Cs3Mg2NiF9 in P6_3/mmc was studied in PBE+U, where its volume equals 16 Å³ per atom.
Within SevenNet-l3i5 (machine-learned potential), BaMnSb2 in I4/mmm (+0.5% uniaxial strain along [110]) is found to have a volume of 31 Å³ per atom. In the lab, unstrained BaMnSb2 (I4/mmm) shows a volume of 31.22 Å³/atom (diffraction).
Within DFT (PBEsol), Nd2CuO4 (neodymium cuprate) in I4/mmm (ε_biax = +1.5% in the (001) plane) is found to have a volume of 13 Å³ per atom. Experiment gives unstrained Nd2CuO4 (I4/mmm) a volume of 13.45 Å³/atom (20 K, diffraction).
CuS (copper(II) sulfide) in Fm-3m was studied in rSCAN, where its volume equals 14 Å³ per atom. Measurements on CuS (P63/mmc) find a volume of 17.01 Å³/atom (diffraction).